Computed values

chalcopyrite copper indium diselenide (I-42d), -1% equibiaxial strain in (001) by PBEsol -> mean atomic volume 24.0 Å3/atom; vs experimental value: unstrained CuInSe2 (I-42d): volume = 24.26 Å³/atom (diffraction)
W2HfVS8 (Pmm2) by PBE+D3(BJ) -> average DOS within approximately ±0.4 eV of the Fermi level 0.465 states/eV per atom
ordered TaW0.25Mo0.75N2 (C2/m), +2.25% equibiaxial strain in (010) by PBEsol -> mean atomic volume 10.5 Å3/atom
ordered MoS0.25Se1.25Te0.5 (P3m1), P3m1 atomic arrangement with 15% mixed pairs by PBE+D3(BJ) -> mean atomic volume 20.4 Å3/atom
Mo4S3Se5 (P3m1), P3m1 order with 30% unlike pairs by GFN1-xTB (tight binding) (remark: doubtful: it relaxed to a cell whose proportions differ from the given one's by over 8%) -> ΔE relative to the P3m1 ordered structure (15% unlike pairs) -9.745 meV per atom
Sc3Al2InN6 (P31m), constrained to the Ga3Al2InN6 lattice by PBEsol -> lowest optical-branch frequency at the BZ center (negative for an imaginary mode) 127.0 cm⁻¹, mean clamped-ion dielectric constant 6.147, orientationally averaged refractive index in the long-wavelength limit 2.479, extraordinary minus ordinary refractive index 0.007
VMo2CrN4 (P-6m2), sheared by +3.6% between the [11-20] and [0001] axes by PET-OMAD-S (machine-learned potential) -> strain-induced change in total energy 8.990 meV per atom, shearing stress 8.874 GPa
GeSi5 (C2/m) by LDA -> formation energy per atom 0.01 eV per atom
CsSrF3 (Pm-3m) by WC (remark: doubtful) -> harmonic average of the effective mass of holes over crystal directions 1.531 m_e
ScInO3 (R32), +1% equibiaxial strain in (0001) by mBJ -> harmonic average of the effective mass of holes over crystal directions 1.701 m_e
Ga2AlSb3 (I-4m2) by PET-MAD-S 1.6+D3(BJ) (machine-learned potential) -> shear modulus (VRH average) 27.33 GPa, isotropic Young's modulus in the Voigt–Reuss–Hill (VRH) scheme 69.71 GPa, second-order elastic constant C11 93.66 GPa, second-order elastic constant C12 21.18 GPa, second-order elastic constant C13 39.81 GPa, second-order elastic constant C33 76.31 GPa
Cd3S2Se (P-3m1) by RPBE -> N(EF) 0.066 states/eV per atom
Re2CuAl (Pmmm) by RPBE -> average DOS within approximately ±0.2 eV of the Fermi level 0.866 states/eV per atom, average vF 4.608 10⁵ m/s
TlSbO3 (R-3) by MACE-MPA-0 (machine-learned potential) (remark: doubtful: it relaxed to a cell whose proportions differ from the given one's by over 8%) -> mean atomic volume 20.1 Å3/atom; vs experimental value: TlSbO3 (P6322): volume = 17.40 Å³/atom (diffraction)
Tl2Ga2SeTe3 (Fmm2) by PBE -> lattice parameter a 6.825 Å, lattice parameter b 12.06 Å, lattice constant c 12.17 Å, D_calc 6.696 g/cm³, mean NN distance 2.787 Å
ordered Hf0.25Zr0.25Ti0.5Si (Pm), -1% equibiaxial strain in (001) by PET-OMat-S (machine-learned potential) -> strain-induced change in total energy 2.732 meV per atom, mean in-plane stress (negative in compression) -2.712 GPa
ordered Sn0.2Ge0.8Se (R3m) by PET-OMat-S (machine-learned potential) -> second-order elastic constant C44 26.06 GPa, Poisson's ratio νH in the Hill approximation 0.248, speed of sound (longitudinal, polycrystalline) 3.322 km/s, S-wave velocity of the polycrystalline material 1.922 km/s, elastic-constant Debye temperature TD 217.9 K
Fe3CoMn3 (Cm), +0.5% equibiaxial strain in (100) by MACE-MPA-0 (machine-learned potential) -> mean atomic volume 10.8 Å3/atom
barium nickel fluoride (Cmc2_1) by LAK -> max. atomic spin moment ms 1.785 μ_B; vs experimental value: ordered moment = 1.96 μB (orthorhombic, for Ni, 4.2 K)
rock-salt aluminum antimonide (Fm-3m) by PBE (remark: without LO-TO splitting) -> highest Γ-point phonon frequency 161 cm⁻¹; vs experimental value: AlSb (F-43m): highest zone-centre phonon = 319 cm⁻¹ (infrared reststrahlen reflectivity)
Ba2TiRuO6 (P4/mmm), +1.5% biaxial strain in the (100) plane, other dimensions held by HSE06 -> calculated bandgap energy 0.00 eV
ordered Sc0.25Ga0.25Al0.5N (P4mm), -3% uniaxial deformation along [100], cell otherwise fixed by HSE06 -> calculated bandgap energy 1.72 eV
molybdenum diselenide, two-dimensional (2D) nanosheet, biaxial in-plane strain ε = +1.5% by LDA (remark: doubtful) -> harmonic average of the effective mass of holes over crystal directions 0.581 m_e
IrCo3Si4 (Pm) by MACE-MPA-0 (machine-learned potential) -> formation energy per atom -0.56 eV per atom